According to SevenNet-0 (machine-learned potential), LaNi9In2 (space group P4/mbm, no. 127) has a volume of 14.0 Å³ per atom.
According to MACE-MPA-0 (machine-learned potential), alpha-TiO (space group C2/m, no. 12) has a volume of 10.8 Å³ per atom. Experiment gives it a volume of 10.80 Å³/atom (diffraction).
At the DFT-r2SCAN level, β-BiFeO3 (space group Pnma) (remark: not the ground state; doubtful) shows a volume of 12.1 Å³ per atom. In experiments on BiFeO3 (R3c), the volume is 12.48 Å³/atom (diffraction).
According to SevenNet-0 (machine-learned potential), CaMgSc2Zn4 (space group R-3m, no. 166) has a volume of 19.9 Å³ per atom.
At the r2SCAN+D3(BJ) level, Zr4InC2S (space group P-6m2, no. 187) shows a volume of 16.7 Å³ per atom.
According to DFT-PBEsol, Mg2YIn3 (space group Cmmm, no. 65) has a volume of 23.0 Å³ per atom.
According to GFN1-xTB (tight binding), W3Se2S3Te (space group Cm, no. 8) (remark: doubtful: it relaxed to a cell whose proportions differ from the given one's by over 8%) has a volume of 17.9 Å³ per atom.
According to DFT-r2SCAN, YHfN2 (space group R-3m, no. 166) has a volume of 12.9 Å³ per atom.